Computed values

antiperovskite Sc3InN (Pm-3m) / vdW-DF3-opt2 / average DOS within approximately ±0.4 eV of the Fermi level: 0.483 states/eV per atom
NpLi2Na2O5(010) (No. 8), 9.0-Å-thick slab / hybrid DFT (HSE06) / computed Eg: 3.64 eV
Pd2V2C (No. 166), neutral boron interstitial defect, 35 atoms per supercell / DFT (r2SCAN) / average DOS within approximately ±0.4 eV of the Fermi level: 0.807 states/eV per atom
GaInS2 (No. 15) / MGGAC / computed Eg: 0.82 eV
Mo2Ta3 (No. 139), neutral molybdenum vacancy defect, 25 atoms per supercell / DFT (PBEsol) / average DOS within approximately ±0.4 eV of the Fermi level: 0.896 states/eV per atom
AgSrTeF(100) (No. 129), 6.4-Å-thick slab / hybrid DFT (HSE06) / electron affinity: 2.48 eV
Ag3Au4Pd(100) (No. 139), 10.1-Å-thick slab / hybrid DFT (HSE06) / computed Eg: 0.00 eV
BiLa2SbO8 (No. 5) / TM (remark: doubtful: it includes the strain energy of another functional's geometry) / ΔHf: -2.30 eV/atom
CdCu2SiSSe3(010) (No. 8), 11.9-Å-thick slab / DFT (PBEsol) / surface energy: 0.54 J/m^2
AlV2N(11-20) (No. 166), 5.7-Å-thick slab / DFT (PBEsol) / surface energy: 2.44 J/m^2
Cd3Mg2Te5(100) (No. 5), 10.2-Å-thick slab / hybrid DFT (HSE06) / computed Eg: 1.90 eV; vs experiment: Cd0.6Mg0.4Te (alloy, F-43m): band gap = 2.35 eV (film, 5 K)
Al2B3P4As(11-20) (No. 160), 5.2-Å-thick slab / DFT (LDA) / E_vac − EF: 5.22 eV
Co3IrRu(010) (No. 44), 3.5-Å-thick slab / HISS / average DOS within approximately ±0.2 eV of the Fermi level: 0.271 states/eV per atom / spin polarization near EF: 8.69 % / maximum spin magnetic moment on a single atom: 2.388 Bohr magnetons
SnCuPd2 (No. 123), neutral tin vacancy defect, 32 atoms per supercell / DFT (r2SCAN) / mean radial shift ⟨Δr⟩ of the defect's first neighbours (negative if inward): -0.051 angstrom / max. displacement of host atoms: 0.096 angstrom
Ru2ScKO6(100) (No. 44), 8.4-Å-thick slab / hybrid DFT (HSE06) (remark: doubtful) / electron affinity: 4.35 eV
AgKCsSb (No. 11), antimony-site bismuth, 1 out of 8 / hybrid DFT (HSE06) / computed max. energy gap near EF: 1.603 eV / computed occupied-unoccupied gap: 1.603 eV
Cd4HfSnO8 (P2/m), neutral Cd vacancy (site 2 of 2), 28-atom cell / DFT (r2SCAN) / mean radial shift ⟨Δr⟩ of the defect's first neighbours (negative if inward): 0.133 angstrom / max. displacement of host atoms: 0.797 angstrom
SrScAgSeTe2 (Cmcm), (110) surface, 8.1 Å film / r2SCAN+D3(BJ)-ATM / electron affinity: 3.56 eV
Ag2RhMg6(10-10) (No. 164), 8.0-Å-thick slab / hybrid DFT (HSE06) / E_vac − EF: 3.72 eV
ZrCu3 (P63/mmc), (0001) surface, 6.3 Å film / EAM (force field) / surface energy: 1.24 J/m^2
In3P2Sb (No. 156), neutral phosphorus-on-antimony antisite defect (site 1 of 2), 48-atom supercell, elemental reference states / vdW-DF2 (remark: doubtful: it includes the strain energy of another functional's geometry) / formation energy: -1.20 eV
LaKS2(11-20) (No. 166), 6.4-Å-thick slab / r2SCAN+D3(BJ)-ATM / electron affinity: 2.01 eV
GaIn3Mg4Ba2 (No. 21), indium-site tin (4-fold site), 1 out of 9 / DFT (PBEsol) / average DOS within approximately ±0.4 eV of the Fermi level: 0.605 states/eV per atom
Co4Fe(10-10) (No. 164), 8.5-Å-thick slab / DFT (PBEsol) / surface energy: 2.63 J/m^2